DFT results

crystal  space group  case  functional  result  lab value
ZnNiP(211) surface  P4/nmm  no spin  r2SCAN meta-GGA  vacuum work function 4.77 eV  -
Ni3InN  Pm-3m  (111) surface, no spin  r²SCAN+rVV10  specific surface energy 1.78 J/m²  -
hulsite (Fe3O5B)  -  -  r²SCAN+U  computed smallest direct band-gap energy Eg,dir 0.71 eV  -
Cd2SiO4  Pnma  -  r2SCAN meta-GGA  bulk elastic modulus 124 GPa  Cd2SiO4 (Fddd): bulk modulus 119.2 GPa (single crystal, 298 K, single-crystal X-ray diffraction in a diamond-anvil cell to 9.51 GPa)